Relaxed structures from a DFT study of Pd on B's site in BN (F-43m)

They can include metastable forms and reference structures, such as a clean host or a free molecule. Learned potentials proposed many of the starting structures, and made any amorphous part.

A periodic cell (B63N64Pd, charge -1, net moment 2 μB), relaxed in DD-RSH-CAM:
128
Lattice="-7.2194 0 7.2194 0 7.2194 7.2194 -7.2194 7.2194 0" pbc="T T T"
N -2.707 2.707 2.71
N -4.512 4.511 2.709
N -6.32 6.319 2.708
N -8.119 8.118 2.708
B -3.61 3.609 3.614
B -5.417 5.416 3.61
B -1.799 5.42 3.62
B -7.219 7.219 3.606
B -9.021 9.021 3.61
N -4.514 2.705 4.516
N -6.317 4.513 4.513
N -2.705 4.513 4.516
N -8.122 6.316 4.512
N -4.514 6.317 4.512
N -9.925 8.121 4.512
N -6.316 8.121 4.512
N -8.121 9.924 4.512
B -5.42 3.609 5.42
B -7.221 5.414 5.415
B -3.609 5.419 5.42
B -9.024 7.218 5.415
B -5.415 7.22 5.415
B -10.829 9.019 5.419
B -7.218 9.024 5.415
B -9.019 10.829 5.42
N -6.325 2.713 6.321
N -8.124 4.516 6.316
N -4.514 4.513 6.316
N -9.922 6.314 6.316
N -6.318 6.317 6.317
N -2.714 6.324 6.321
N -11.725 8.113 6.321
N -8.121 8.12 6.317
N -4.516 8.123 6.316
N -9.925 9.924 6.317
N -6.315 9.922 6.316
N -8.114 11.724 6.321
B -7.223 3.611 7.224
B -9.025 5.413 7.223
B -5.415 5.415 7.222
B -10.828 7.215 7.224
B -7.219 7.219 7.222
B -3.611 7.223 7.224
B -9.024 9.023 7.222
B -5.414 9.024 7.223
B -12.606 9.052 7.249
B -10.829 10.829 7.224
B -7.215 10.827 7.224
B -9.052 12.605 7.249
N -8.123 2.719 8.121
N -9.924 4.514 8.126
N -6.317 4.516 8.123
N -11.719 6.315 8.121
N -8.12 6.317 8.123
N -4.516 6.317 8.123
N -9.922 8.121 8.123
N -6.318 8.12 8.123
N -2.719 8.123 8.121
N -8.122 9.922 8.123
N -4.514 9.924 8.126
N -11.704 9.954 8.122
N -9.954 11.704 8.122
N -6.315 11.718 8.121
N -13.368 8.291 8.294
N -8.289 13.366 8.294
B -9.021 3.613 9.027
B -10.826 5.416 9.027
B -7.219 5.415 9.03
B -12.607 7.243 9.048
B -9.023 7.218 9.03
B -5.415 7.219 9.03
B -10.822 9.027 9.029
B -7.219 9.023 9.03
B -3.613 9.021 9.027
B -14.414 9.051 9.049
B -12.63 10.835 9.029
B -9.027 10.821 9.03
B -5.417 10.825 9.027
B -10.836 12.63 9.029
B -7.244 12.605 9.048
B -9.051 14.413 9.048
N -8.122 4.515 9.93
N -9.923 6.316 9.93
N -6.316 6.316 9.927
N -11.706 8.122 9.95
N -8.123 8.122 9.927
N -4.515 8.121 9.93
N -9.928 9.928 9.923
N -6.317 9.922 9.93
N -11.73 11.729 9.923
N -8.122 11.706 9.95
N -9.952 13.535 9.95
N -13.536 9.952 9.95
B -10.833 7.226 10.827
B -7.219 7.219 10.839
B -12.63 9.028 10.834
B -9.032 9.032 10.821
B -5.42 9.018 10.839
B -14.431 10.825 10.827
B -10.829 10.829 10.828
B -7.227 10.833 10.826
B -12.626 12.625 10.82
B -9.028 12.629 10.834
B -10.825 14.431 10.827
N -8.113 6.324 11.738
N -9.966 8.127 11.693
N -6.325 8.113 11.738
N -11.732 9.925 11.726
N -8.127 9.966 11.693
N -13.53 11.692 11.693
N -9.925 11.732 11.726
N -11.692 13.529 11.694
B -9.068 7.27 12.609
B -10.84 9.036 12.631
B -7.271 9.068 12.609
B -12.622 10.817 12.631
B -9.036 10.84 12.631
B -14.387 12.589 12.61
B -10.817 12.621 12.631
B -12.59 14.387 12.609
N -8.364 8.366 13.351
N -13.295 13.291 13.352
N -9.974 9.973 13.538
N -11.685 11.685 13.537
Pd -7.221 7.219 14.346
B -9.072 9.072 14.411
B -10.829 10.829 14.434
B -12.586 12.585 14.412

A periodic cell (B63N64Pd, charge -2, net moment 1 μB), relaxed in DD-RSH-CAM:
128
Lattice="-7.2194 0 7.2194 0 7.2194 7.2194 -7.2194 7.2194 0" pbc="T T T"
N -2.706 2.706 2.706
N -4.513 4.513 2.706
N -6.318 6.318 2.722
N -8.121 8.12 2.722
B -3.61 3.609 3.611
B -5.418 5.418 3.613
B -7.219 7.219 3.61
B -9.02 9.019 3.613
N -4.514 2.705 4.514
N -6.316 4.512 4.516
N -2.705 4.513 4.514
N -8.123 6.315 4.516
N -4.511 6.316 4.516
N -9.927 8.122 4.516
N -6.315 8.123 4.516
N -8.123 9.926 4.516
B -5.42 3.605 5.424
B -7.221 5.411 5.416
B -3.604 5.42 5.424
B -9.027 7.217 5.416
B -5.411 7.22 5.416
B -10.835 9.017 5.424
B -7.218 9.026 5.416
B -9.018 10.833 5.424
N -6.322 2.711 6.322
N -8.123 4.514 6.315
N -4.512 4.513 6.319
N -9.925 6.315 6.316
N -6.317 6.317 6.318
N -2.708 6.323 6.323
N -11.731 8.115 6.323
N -8.122 8.121 6.318
N -4.513 8.123 6.315
N -9.927 9.925 6.319
N -6.315 9.924 6.315
N -8.116 11.727 6.322
B -7.221 3.603 7.222
B -9.027 5.412 7.22
B -5.412 5.412 7.223
B -10.838 7.217 7.222
B -7.219 7.219 7.221
B -3.601 7.221 7.222
B -9.026 9.025 7.223
B -5.412 9.026 7.22
B -10.829 10.828 7.232
B -7.217 10.835 7.222
B -12.62 9.04 7.265
B -9.038 12.616 7.265
N -8.119 2.716 8.118
N -9.926 4.513 8.121
N -6.316 4.514 8.123
N -11.726 6.32 8.117
N -8.121 6.317 8.12
N -4.514 6.315 8.123
N -9.925 8.122 8.123
N -6.317 8.12 8.12
N -2.713 8.118 8.117
N -8.123 9.923 8.123
N -4.512 9.924 8.121
N -11.703 9.955 8.125
N -9.955 11.702 8.126
N -6.319 11.722 8.118
N -13.357 8.308 8.338
N -8.302 13.349 8.339
B -9.019 3.608 9.018
B -10.832 5.42 9.018
B -7.218 5.412 9.027
B -9.027 7.22 9.027
B -5.412 7.218 9.027
B -12.619 7.251 9.049
B -14.409 9.042 9.05
B -10.825 9.027 9.034
B -7.22 9.025 9.027
B -3.607 9.018 9.018
B -12.631 10.833 9.035
B -9.027 10.824 9.035
B -5.419 10.83 9.018
B -10.833 12.63 9.034
B -9.039 14.406 9.05
B -7.249 12.615 9.05
N -8.123 4.513 9.924
N -9.926 6.316 9.923
N -6.315 6.314 9.921
N -8.124 8.123 9.921
N -4.512 8.122 9.923
N -9.928 9.927 9.925
N -6.316 9.925 9.924
N -11.73 11.73 9.925
N -11.699 8.12 9.959
N -13.538 9.96 9.96
N -8.12 11.697 9.96
N -9.959 13.537 9.959
B -9.018 5.421 10.831
B -10.832 7.229 10.828
B -7.219 7.219 10.833
B -12.628 9.03 10.834
B -9.031 9.032 10.824
B -5.421 9.017 10.831
B -14.429 10.826 10.828
B -10.829 10.828 10.83
B -7.229 10.831 10.828
B -12.626 12.625 10.824
B -9.03 12.626 10.834
B -10.826 14.428 10.828
N -8.118 6.32 11.718
N -9.966 8.122 11.69
N -6.32 8.117 11.718
N -11.731 9.926 11.729
N -8.121 9.968 11.688
N -13.537 11.689 11.688
N -9.926 11.731 11.729
N -11.692 13.535 11.69
B -9.045 7.267 12.606
B -10.832 9.033 12.628
B -7.265 9.048 12.606
B -12.625 10.824 12.628
B -9.033 10.832 12.628
B -14.393 12.609 12.606
B -10.825 12.624 12.628
B -12.613 14.39 12.606
N -8.343 8.35 13.306
N -13.315 13.307 13.306
N -9.965 9.965 13.535
N -11.693 11.692 13.535
Pd -7.22 7.219 14.413
B -9.037 9.04 14.396
B -10.829 10.828 14.426
B -12.621 12.617 14.396

A periodic cell (B63N64Pd, charge -3), relaxed in DD-RSH-CAM:
128
Lattice="-7.2194 0 7.2194 0 7.2194 7.2194 -7.2194 7.2194 0" pbc="T T T"
N -2.705 2.705 2.704
N -4.514 4.513 2.704
N -6.32 6.32 2.717
N -8.118 8.117 2.717
B -3.61 3.609 3.61
B -5.423 5.423 3.607
B -7.219 7.219 3.602
B -9.015 9.015 3.607
N -4.514 2.705 4.512
N -6.317 4.513 4.513
N -2.706 4.513 4.512
N -8.123 6.315 4.515
N -4.514 6.316 4.513
N -9.925 8.121 4.512
N -6.316 8.122 4.515
N -8.122 9.924 4.512
B -5.423 3.606 5.424
B -7.222 5.411 5.412
B -3.606 5.423 5.424
B -9.027 7.216 5.413
B -5.412 7.221 5.413
B -10.832 9.014 5.424
B -7.217 9.027 5.413
B -9.015 10.832 5.424
N -6.32 2.719 6.319
N -8.123 4.515 6.315
N -4.514 4.513 6.316
N -9.923 6.315 6.315
N -6.318 6.317 6.317
N -2.72 6.319 6.319
N -11.719 8.118 6.319
N -8.121 8.12 6.317
N -4.516 8.123 6.315
N -9.925 9.925 6.316
N -6.316 9.922 6.315
N -8.119 11.718 6.32
B -7.219 3.601 7.221
B -9.027 5.411 7.218
B -5.411 5.411 7.223
B -10.837 7.219 7.221
B -7.219 7.219 7.22
B -3.602 7.218 7.221
B -9.027 9.027 7.223
B -5.412 9.027 7.218
B -10.829 10.829 7.233
B -7.22 10.836 7.221
B -12.628 9.029 7.26
B -9.03 12.627 7.26
N -8.117 2.718 8.117
N -9.925 4.513 8.121
N -6.316 4.516 8.122
N -11.72 6.321 8.117
N -8.121 6.317 8.12
N -4.516 6.315 8.122
N -9.922 8.123 8.122
N -6.318 8.12 8.12
N -2.718 8.117 8.117
N -8.123 9.922 8.123
N -4.513 9.925 8.121
N -11.694 9.963 8.121
N -9.963 11.694 8.121
N -6.321 11.72 8.117
N -13.32 8.339 8.342
N -8.338 13.318 8.342
B -9.015 3.606 9.016
B -10.832 5.423 9.016
B -7.217 5.411 9.028
B -9.027 7.221 9.028
B -5.411 7.216 9.028
B -12.629 7.258 9.031
B -14.399 9.028 9.03
B -10.828 9.031 9.033
B -7.222 9.027 9.028
B -3.607 9.015 9.016
B -12.627 10.829 9.033
B -9.031 10.828 9.033
B -5.424 10.831 9.016
B -10.83 12.626 9.033
B -7.258 12.629 9.03
B -9.029 14.398 9.031
N -8.122 4.513 9.924
N -9.925 6.316 9.924
N -6.315 6.315 9.922
N -8.123 8.123 9.922
N -4.513 8.121 9.924
N -9.927 9.927 9.927
N -6.317 9.925 9.924
N -11.731 11.73 9.927
N -11.693 8.121 9.964
N -13.536 9.964 9.964
N -8.122 11.693 9.964
N -9.964 13.535 9.964
B -9.015 5.423 10.832
B -10.829 7.234 10.831
B -7.219 7.219 10.838
B -12.626 9.031 10.831
B -9.031 9.031 10.83
B -5.424 9.014 10.832
B -14.423 10.828 10.83
B -10.829 10.828 10.831
B -7.235 10.829 10.83
B -12.627 12.626 10.83
B -9.031 12.626 10.831
B -10.828 14.423 10.83
N -8.118 6.32 11.718
N -9.964 8.121 11.693
N -6.32 8.118 11.718
N -11.731 9.927 11.73
N -8.121 9.964 11.693
N -13.536 11.693 11.693
N -9.927 11.73 11.73
N -11.694 13.536 11.693
B -9.029 7.258 12.63
B -10.83 9.031 12.628
B -7.258 9.029 12.631
B -12.626 10.828 12.628
B -9.032 10.829 12.628
B -14.4 12.628 12.631
B -10.828 12.625 12.628
B -12.629 14.399 12.631
N -8.346 8.347 13.315
N -13.312 13.31 13.316
N -9.966 9.965 13.535
N -11.693 11.692 13.535
Pd -7.219 7.219 14.42
B -9.028 9.027 14.401
B -10.829 10.829 14.422
B -12.63 12.63 14.402

A periodic cell (B63N64Pd, charge +1), relaxed in DD-RSH-CAM:
128
Lattice="-7.2194 0 7.2194 0 7.2194 7.2194 -7.2194 7.2194 0" pbc="T T T"
B -1.826 0.033 1.82
B -3.617 1.827 1.821
B -5.402 3.611 1.821
B -7.197 5.401 1.821
N -2.704 2.728 2.716
N -4.502 4.526 2.716
N -6.309 6.333 2.698
N -8.116 8.14 2.698
B -3.592 0.018 3.602
B -5.408 1.821 3.631
B -1.801 1.825 3.613
B -7.212 3.638 3.601
B -3.603 3.627 3.619
B -9.014 5.435 3.605
B -5.405 5.429 3.613
B -7.212 7.237 3.607
N -4.507 2.722 4.522
N -6.311 4.534 4.509
N -2.698 4.531 4.522
N -8.114 6.335 4.504
N -4.509 6.336 4.51
N -9.916 8.137 4.51
N -6.311 8.138 4.504
N -8.114 9.939 4.509
B -3.595 1.82 5.413
B -7.267 1.909 5.39
B -5.409 3.636 5.413
B -1.796 3.617 5.414
B -9.035 3.652 5.41
B -10.797 5.414 5.41
B -7.213 5.437 5.415
B -3.611 5.434 5.413
B -12.544 7.182 5.391
B -9.013 7.235 5.415
B -5.412 7.237 5.415
B -7.212 9.036 5.415
N -6.323 2.737 6.319
N -8.119 4.537 6.315
N -4.508 4.533 6.315
N -9.913 6.33 6.315
N -6.312 6.337 6.316
N -2.71 6.348 6.319
N -11.715 8.125 6.32
N -8.113 8.136 6.316
N -4.511 8.143 6.315
N -9.917 9.94 6.315
N -6.305 9.936 6.315
N -8.102 11.736 6.319
B -9.112 1.92 7.222
B -5.377 1.855 7.209
B -10.822 3.627 7.227
B -7.223 3.644 7.227
B -3.603 3.627 7.207
B -12.532 5.334 7.223
B -9.016 5.434 7.228
B -5.413 5.437 7.221
B -1.828 5.399 7.21
B -10.807 7.226 7.228
B -7.212 7.237 7.224
B -3.618 7.247 7.227
B -9.012 9.036 7.221
B -5.409 9.039 7.228
B -7.202 10.829 7.228
N -8.13 2.748 8.127
N -9.917 4.533 8.133
N -6.313 4.536 8.123
N -11.704 6.319 8.126
N -8.114 6.336 8.127
N -4.511 6.338 8.123
N -9.914 8.136 8.123
N -6.311 8.137 8.127
N -2.721 8.154 8.126
N -8.112 9.937 8.123
N -4.508 9.94 8.133
N -11.712 9.957 8.116
N -9.932 11.736 8.116
N -6.295 11.725 8.127
N -13.433 8.241 8.216
N -8.211 13.451 8.216
B -7.228 1.853 9.041
B -9.023 3.642 9.04
B -5.41 3.635 9.019
B -10.808 5.427 9.04
B -7.215 5.437 9.033
B -3.61 5.434 9.019
B -12.599 7.221 9.04
B -9.012 7.234 9.033
B -5.413 7.239 9.033
B -10.815 9.039 9.019
B -7.21 9.036 9.033
B -9.015 10.838 9.019
N -8.115 4.538 9.941
N -9.912 6.335 9.94
N -6.311 6.335 9.936
N -11.719 8.137 9.923
N -8.114 8.138 9.936
N -4.513 8.139 9.94
N -9.922 9.946 9.914
N -6.31 9.935 9.941
N -13.532 9.95 9.923
N -11.722 11.746 9.913
N -8.113 11.742 9.923
N -9.925 13.555 9.922
B -7.213 3.616 10.821
B -9.017 5.433 10.85
B -5.397 5.421 10.812
B -10.833 7.236 10.821
B -7.212 7.237 10.847
B -12.631 9.038 10.824
B -9.027 9.052 10.812
B -10.822 10.846 10.818
N -9.96 8.155 11.697
N -11.729 9.939 11.714
N -8.13 9.987 11.695
N -13.515 11.706 11.695
N -9.915 11.754 11.714
N -11.684 13.538 11.697
N -8.097 6.352 11.773
N -6.328 8.121 11.773
B -9.1 7.291 12.61
B -10.847 9.059 12.63
B -12.609 10.821 12.629
B -14.377 12.564 12.609
N -8.385 8.417 13.418
N -13.259 13.275 13.418
N -9.977 10.002 13.535
N -11.667 11.691 13.535
Pd -7.213 7.237 14.185
